According to GGA-PBEsol, the PdNiSi2(001) surface (P2_1/m) (film 11.8 angstroms in thickness) has a work function of 4.5 eV. According to LDA, the Cd_{In} defect in InCl (Cmcm) (with 12.5% cadmium) (remark: doubtful: the moment doesn't fit the electron count, so bands are partly filled on this k-mesh) has a net spin moment of the cell of 0.772 μB and a largest spin moment on one atom of 0.140 μB. At the r²SCAN level, Sr3Zr2NbO9 (P-3m1) shows a formation energy of -3.4 eV per atom. At the MACE-MPA-0 (machine-learned potential) level, the (100) surface of rammelsbergite (NiAs2) (Pnnm) (film 11.7 angstroms in thickness) shows a surface energy of 1.2 J/m². At the GGA-PBEsol level, Pd2Al3 (C2/m) ((11-20) biaxial strain, ε_∥ = -1.5%) shows a lattice constant a of 7.166 Å, a lattice constant b of 4.251 Å and a lattice constant c of 5.086 Å. At the GGA-PBEsol level, the Vac_{Cu}^× defect in a sheet of CuAl2S4 (28 atoms per supercell) (remark: doubtful: a reported test of magnetic order or of stability may not show what is said of it) shows a work function of 5.4 eV. According to GGA-PBEsol, the FeCoB(110) surface (Fmmm) (film 5.3 angstroms in thickness) has a mean distance to the nearest neighbour of 2.031 Å, a distance between the film's outermost nuclei of 4.650 Å and a shortest distance between two atoms of 1.966 Å. At the r2SCAN+rVV10 level, a two-dimensional crystal of VPBr (P6_3mc) (4L) shows a density of states within about 0.2 eV of the Fermi level of 0.529 states/eV per atom, a spin polarisation near the Fermi level of -43.31 % and a largest spin moment on one atom of 0.730 μB. According to PET-OMat-S+D3(BJ) (machine-learned potential), a sheet of SiP2 (Pbam) (1 layer) has a cleavage energy of 0.4 J/m². At the r²SCAN level, ordered Zr0.5Ti0.5N (P4/mmm) ((001) biaxial strain, ε_∥ = +1.5%) shows a density of states within about 0.4 eV of the Fermi level of 0.409 states/eV per atom. Measurements on Ti (phase not stated) find a mean surface energy of 1.7 J/m² (high temperature, printed temperature unit doubtful). According to MEAM (force field), the omega-Ti(11-20) surface (film 6.8 angstroms in thickness) has a surface energy of 2.2 J/m². At the GGA-PBE level, Hg2PBr (R3m) shows a lattice constant a of 4.396 Å, a lattice constant c of 22.80 Å, a density of 6.686 g/cm³, a mean distance to the nearest neighbour of 2.603 Å and a shortest distance between two atoms of 2.457 Å. According to GGA-PBEsol, the Fe_{Co} defect (site 1 of 2) in La2Co3 (Cmce) (with 5.56% iron) has a density of states within about 0.4 eV of the Fermi level of 1.095 states/eV per atom, a spin polarisation near the Fermi level of -31.35 %, a net spin moment of the cell of 11.46 μB and a largest spin moment on one atom of 1.780 μB. According to GGA-PBE, the La2IrAgSb2(11-20) surface (R3m) (film 4.7 angstroms in thickness) has an electron affinity of 2.7 eV. At the PET-OMAD-S (machine-learned potential) level, the MgTaN2(110) surface (P4/mmm) (film 8.7 angstroms in thickness) shows a surface energy of 1.2 J/m². At the HSE level, the Zn3GeO4(11-20) surface (R3m) (film 8.5 angstroms in thickness) shows an electron affinity of 4.1 eV. As measured, GaS (P63/mmc) has an ionisation energy of 6.5 eV (ultraviolet photoemission in ultrahigh vacuum). According to PBE0@PBE, a two-dimensional crystal of 2H-GaS (4L) has an ionization potential of 6.5 eV. According to GGA-PBE, a neutral C-on-Si antisite in TiSiC2 (R3m) (28-atom cell) has a mean outward shift of the defect site's first shell of neighbours of -0.254 Å and a largest shift of a host atom of 0.254 Å. Experimentally, K2PdBr4 (P4/mmm) has a volume of 33.79 Å³/atom (diffraction). At the PET-OMAD-S (machine-learned potential) level, K2PdBr4 (P4/mmm) shows a volume of 33 Å³ per atom. At the GGA-PBEsol level, a neutral Al vacancy (site 3 of 4) in InGa3Al2P2As4 (P1) (24-atom cell) (remark: doubtful) shows a net spin moment of the cell of 0.449 μB and a largest spin moment on one atom of 0.063 μB. At the r²SCAN level, RuNi (P4/mmm) shows a lattice constant a of 2.577 Å, a lattice constant c of 3.638 Å, a density of 10.98 g/cm³, a mean distance to the nearest neighbour of 2.575 Å and a shortest distance between two atoms of 2.575 Å. In experiments on NaCl (Fm-3m), the ionisation energy is 8.54 eV (photoelectric threshold). According to PBE+D3(BJ), the NaCl(110) surface (film 8.1 angstroms in thickness) has an ionization potential of 6.4 eV. At the GGA-PBE level, the TiW(010) surface (Cmmm) (film 4.5 angstroms in thickness) shows a work function of 4.1 eV. At the MACE-MPA-0+D3(BJ) (machine-learned potential) level, a two-dimensional crystal of rhombohedral MoS2 (4L) shows a cleavage energy of 0.6 J/m². At the MACE-MPA-0 (machine-learned potential) level, the Ca2CuO2Cl2(100) surface (I4/mmm) (film 7.7 angstroms in thickness) shows a surface energy of 0.6 J/m². At the GGA-PBE level, RbAlHf2S6 (P4/mmm) shows a calculated band gap of 0.3 eV. According to PW91, the Vac_{Mg}^× defect in MgSb2O6 (P4_2/mnm) (36-atom simulation cell, with respect to the elemental phases) (remark: doubtful: it includes the strain energy of another functional's geometry) has a formation energy of 9.9 eV. According to GGA-PBEsol, a (11-20) film of Na2HCl (about 7 Å thick ({110} on the underlying cubic axes), with I for the outermost Cl) has an electron affinity of 2.0 eV. According to MACE-MPA-0 (machine-learned potential), the As_{Se} defect (site 3 of 4) in TaNbW2Se8 (Pmm2) (site fraction 1/16) (remark: doubtful: it includes the strain energy of another functional's geometry) has a substitution energy of 1.4 eV. At the GGA-PBE level, a neutral Na-on-Ti antisite (6-fold site) in NaBiTi2O6 (R3) (30-atom cell) shows a net spin moment of the cell of 0.997 μB and a largest spin moment on one atom of 0.250 μB. Measurements on CdGeP2 (chalcopyrite, I-42d) find an electron affinity of 3.98 eV. According to GGA-PBEsol, the chalcopyrite CdGeP2(110) surface (film 6.1 angstroms in thickness) has an electron affinity of 4.9 eV. At the GGA-PBEsol level, the (0001) surface of Al2S3 (R-3c) (5.4 Å film) shows an electron affinity of 4.0 eV.